{"formula": "MnFe3PtNi3", "sg": "Imm2", "xc": "DFT (r2SCAN)", "a-axis length [Å]": 3.710, "b [Å]": 3.726, "c lattice constant [Å]": 14.12, "density [g/cm³]": 10.10, "mean nearest-neighbour (NN) spacing [Å]": 2.528, "min. internuclear distance [Å]": 2.500}
{"formula": "Ca3Au4Sn", "sg": "R-3m", "case": "Cu at the Au position (Cu_{Au}) (14-fold site), 1 of 16 replaced", "xc": "DFT (r2SCAN)", "a-axis length [Å]": 5.006, "c lattice constant [Å]": 24.99, "doped-site bond distance d_avg, averaged over the 14 nearest neighbours [Å]": 3.340, "relative variation of the volume per atom [%]": 0.065}
{"formula": "Y8As4P3S", "sg": "R-3m", "xc": "DFT (r2SCAN)", "a-axis length [Å]": 8.110, "c lattice constant [Å]": 19.86}
{"formula": "La2Zn3AlGe4", "sg": "C222", "case": "Si substituting for Ge (site 1 of 3), 1 in 12", "xc": "DFT (r2SCAN)", "a-axis length [Å]": 6.385, "b [Å]": 6.429, "c lattice constant [Å]": 9.815, "doped-site bond distance d_avg, averaged over the 4 nearest neighbours [Å]": 2.511, "relative variation of the volume per atom [%]": -0.464}
{"formula": "YZr2N3", "sg": "I4/mmm", "xc": "DFT (r2SCAN)", "a-axis length [Å]": 3.311, "c lattice constant [Å]": 14.01, "density [g/cm³]": 6.774, "mean nearest-neighbour (NN) spacing [Å]": 2.284, "min. internuclear distance [Å]": 2.256}
{"formula": "CdSnS2", "sg": "P63mc", "xc": "hybrid DFT (HSE06)", "a-axis length [Å]": 4.040, "c lattice constant [Å]": 15.12, "density [g/cm³]": 4.588, "mean nearest-neighbour (NN) spacing [Å]": 2.593, "min. internuclear distance [Å]": 2.522}
{"formula": "In6P5As", "sg": "Pmm2", "xc": "DFT (r2SCAN)", "a-axis length [Å]": 4.201, "b [Å]": 12.61, "c lattice constant [Å]": 5.934}
{"formula": "Ba4Au3Zn", "sg": "Pmm2", "case": "Ga at the Zn position (Ga_{Zn}), 1 of 4 replaced", "xc": "DFT (r2SCAN)", "a-axis length [Å]": 4.574, "b [Å]": 4.888, "c lattice constant [Å]": 12.25, "doped-site bond distance d_avg, averaged over the 2 nearest neighbours [Å]": 2.896, "relative variation of the volume per atom [%]": -0.049}
{"formula": "delafossite ScCuO2", "sg": "R-3m", "case": "Nb substituting for Sc, 1 in 7", "xc": "DFT (r2SCAN)", "a-axis length [Å]": 3.225, "c lattice constant [Å]": 17.14, "doped-site bond distance d_avg, averaged over the 6 nearest neighbours [Å]": 2.138, "relative variation of the volume per atom [%]": 0.317}
{"formula": "Mo4Ni3", "sg": "Cmmm", "case": "Mn at the Mo position (Mn_{Mo}) (15-fold site), 1 of 16 replaced", "xc": "DFT (r2SCAN)", "a-axis length [Å]": 4.731, "b [Å]": 8.197, "c lattice constant [Å]": 4.793, "doped-site bond distance d_avg, averaged over the 15 nearest neighbours [Å]": 2.832, "relative variation of the volume per atom [%]": 0.080}
{"formula": "WC-type zirconium monotelluride", "case": "Na at the Zr position (Na_{Zr}), 4.17% Na-doped", "xc": "DFT (r2SCAN)", "a-axis length [Å]": 3.821, "c lattice constant [Å]": 3.869, "doped-site bond distance d_avg, averaged over the 6 nearest neighbours [Å]": 2.973, "relative variation of the volume per atom [%]": 0.839}
{"formula": "TiRh8", "case": "(110) slab, slab thickness ca. 11 Å, Miller indices {100} referred to the underlying cubic lattice", "xc": "DFT-PBEsol", "a-axis length [Å]": 3.788, "b [Å]": 11.38, "mean nearest-neighbour (NN) spacing [Å]": 2.625, "thickness excluding van der Waals radii [Å]": 9.303}
{"formula": "Co2CuSi2", "sg": "P4/mbm", "case": "Fe at the Co position (Fe_{Co}), 1 of 12 replaced", "xc": "DFT (r2SCAN)", "a-axis length [Å]": 6.549, "c lattice constant [Å]": 2.572, "doped-site bond distance d_avg, averaged over the 13 nearest neighbours [Å]": 2.537, "relative variation of the volume per atom [%]": 0.082}
{"formula": "AgCu2PS4", "sg": "Pmn21", "case": "Fe at the Cu position (Fe_{Cu}), 1 of 8 replaced", "xc": "DFT (r2SCAN)", "a-axis length [Å]": 7.644, "b [Å]": 6.288, "c lattice constant [Å]": 6.170, "doped-site bond distance d_avg, averaged over the 4 nearest neighbours [Å]": 2.285, "relative variation of the volume per atom [%]": 0.371}
{"formula": "Cu2HgBr3I", "sg": "P1", "case": "Cl at the I position (Cl_{I}), 1 of 5 replaced", "xc": "DFT (r2SCAN)", "a-axis length [Å]": 5.947, "b [Å]": 5.937, "c lattice constant [Å]": 7.007, "doped-site bond distance d_avg, averaged over the 3 nearest neighbours [Å]": 2.405, "relative variation of the volume per atom [%]": -1.727}
{"formula": "Sn2Si5", "sg": "C2/m", "case": "P at the Si position (P_{Si}) (site 2 of 5), 1 of 30 replaced", "xc": "DFT (r2SCAN)", "a-axis length [Å]": 7.071, "b [Å]": 4.081, "c lattice constant [Å]": 23.40, "doped-site bond distance d_avg, averaged over the 4 nearest neighbours [Å]": 2.510, "relative variation of the volume per atom [%]": -0.124}
{"formula": "IrO2 (iridium(IV) oxide)", "sg": "P42/mnm", "case": "Co at the Ir position (Co_{Ir}), 12.5% Co-doped", "xc": "DFT (r2SCAN)", "a-axis length [Å]": 4.466, "c lattice constant [Å]": 3.121, "doped-site bond distance d_avg, averaged over the 6 nearest neighbours [Å]": 1.921, "relative variation of the volume per atom [%]": -2.218}
{"formula": "Ag2CdSiS3Te", "sg": "Cm", "xc": "hybrid DFT (HSE06)", "a-axis length [Å]": 8.254, "b [Å]": 7.976, "c lattice constant [Å]": 7.173, "density [g/cm³]": 4.910, "mean nearest-neighbour (NN) spacing [Å]": 2.346, "angle β between the conventional lattice vectors a and c [°]": 123.8}
{"formula": "VFe4Al3", "sg": "P4/mmm", "case": "Co at the Fe position (Co_{Fe}) (14-fold site), 1 of 16 replaced", "xc": "DFT-PBEsol", "a-axis length [Å]": 2.834, "c lattice constant [Å]": 11.36, "doped-site bond distance d_avg, averaged over the 14 nearest neighbours [Å]": 2.619, "relative variation of the volume per atom [%]": -0.015}
{"formula": "NbW2MoTe8", "sg": "Pmm2", "xc": "r2SCAN+rVV10", "a-axis length [Å]": 3.586, "b [Å]": 14.10, "c lattice constant [Å]": 6.202}
{"formula": "cubic Hf3N4", "sg": "I-43d", "xc": "DFT-PBEsol", "a-axis length [Å]": 6.652, "experimental value": "a = 6.701 Å (powder X-ray diffraction)"}
{"formula": "TiGeO4", "sg": "I-4m2", "xc": "hybrid DFT (HSE06)", "a-axis length [Å]": 3.691, "c lattice constant [Å]": 9.598, "density [g/cm³]": 4.685, "mean nearest-neighbour (NN) spacing [Å]": 1.891, "min. internuclear distance [Å]": 1.883}
{"formula": "Pd3Se", "sg": "P1", "xc": "DFT (r2SCAN)", "a-axis length [Å]": 4.891, "b [Å]": 7.624, "c lattice constant [Å]": 7.624}
{"formula": "Cr2Se3 (chromium sesquiselenide)", "sg": "P-31c", "case": "Co at the Cr position (Co_{Cr}) (site 2 of 3), 1 of 16 replaced", "xc": "DFT (r2SCAN)", "a-axis length [Å]": 6.322}